According to r²SCAN, alpha-MoCl3 in C2/m (transition: Néel) has an energy of the disordered local moment (DLM) state above the ordered state of 82 meV per spin, a local magnetic moment ratio m_disordered/m_ordered of 103 % and a pressure of the spin-disordered paramagnetic state relative to the magnetically ordered state of 0.7 GPa.

At the PBE0 level, BeSO₄ in Cc shows a theoretical smallest valence-to-conduction band separation at the same k-point of 9.65 eV and a density ρ of 2.38 g/cm^3. In the lab, BeSO4 (tetragonal, I-4) shows a density of 2.443 g/cm³ (298 K).

At the HSE06 level, the rubidium neodymium telluride RbNdTe₂ in R3̄m (remark: 4f levels left out) shows a theoretical E_gap of 1.90 eV.

At the HSE06 level, the lithium actinium fluoride LiAcF₄ in I4₁/a shows a theoretical E_gap of 9.29 eV.

According to r²SCAN, Gd2CO in I41/amd has an E_form of -1.82 eV per atom.

According to HSE06, the lead oxide Pb₃O₄ in Pbam has a theoretical E_gap of 1.98 eV. Experimentally, Pb3O4 (red lead, P42/mbc) has a band gap of 2.25 eV.

At the r2SCAN+U level, Fe2P2O7 in C2/c shows an average volume per atom of 17.3 Å3/atom. In experiments on Fe2P2O7 (P21/c), the volume is 10.37 Å³/atom (296 K, diffraction).

According to r²SCAN, SrCa(CO₃)₂ in P2₁/c has an average volume per atom of 13.3 Å3/atom. As measured, SrCa(CO3)2 (Pmc21) has a volume of 12.24 Å³/atom (diffraction).

At the r2SCAN+U+rVV10 level, CsMnF4 in P4/mbm shows an average volume per atom of 16.1 Å3/atom. Experiment gives CsMnF4 (P4/nmm) a volume of 16.66 Å³/atom (diffraction).

According to r²SCAN, intermetallic Ca₂Rh₂Be in C2/c has a magnetic moment per atom of 0.00 μ_B/atom.

At the r²SCAN level, the protactinium rhodium phosphide PaRhP in P3̄m1 shows a density ρ of 10.99 g/cm^3, an E_compound − E_competing phases of 40 meV atom⁻¹, a cohesive energy per atom of 6.33 eV per atom and a total DOS at the Fermi energy of 0.74 per eV per atom.

At the PBE level, vacancy-ordered double perovskite Cs₂WCl₆ shows a magnetic moment per atom of 0.22 μ_B/atom.

According to r²SCAN, KSbO₂ in C2/c has a clamped-ion permittivity ε∞ computed with the r2SCAN functional of 3.66.

According to a study of an altermagnet's splitting in HSE06 (with r2SCAN's k-mesh correction), the manganese vanadium fluoride Mn₂VF₆ in P4₂/mnm has an average altermagnetic spin splitting (HSE06) of 0.009 eV.

At the r²SCAN level, MgBe2O3 in Pca21 shows a density ρ of 3.10 g/cm^3, an E_compound − E_competing phases of 70 meV atom⁻¹ and a cohesive energy per atom of 5.88 eV per atom.

At the r2SCAN+rVV10 level, intermetallic Rb₃Au₃Bi₂ in R3̄m shows an average volume per atom of 33.0 Å3/atom.

At the r2SCAN+U+rVV10 level, the lithium chromium oxide LiCr₃O₈ in Pnnm shows an E_form of -1.90 eV per atom.

According to r²SCAN, the copper oxide Cu₄O₅ in C2/m has a density ρ of 6.01 g/cm^3, an E_compound − E_competing phases of 79 meV atom⁻¹, a cohesive energy per atom of 3.92 eV per atom and a total DOS at the Fermi energy of 0.24 per eV per atom.

According to HSE06, Nd₃HO₄ in Pmma (remark: 4f levels left out) has a theoretical E_gap of 2.94 eV.

At the r2SCAN+rVV10 level, the yttrium titanium sulfide YTiS₃ in Pnma shows an average volume per atom of 19.6 Å3/atom.

At the r2SCAN+rVV10 level, K3Fe5S9 in P-3m1 shows an E_form of -0.76 eV per atom.

At the r2SCAN+U level, the barium iron oxide Ba₃FeO₅ in Cm shows an average volume per atom of 18.0 Å3/atom.

At the PBE level, anti-Ruddlesden-Popper Na₄OI₂ shows a bulk modulus K of 20 GPa. Experimentally, it has a bulk modulus of 52 GPa (tetragonal).

According to r2SCAN+U, the magnesium iron oxide MgFe₂O₃ in C2 has an E_form of -1.96 eV per atom.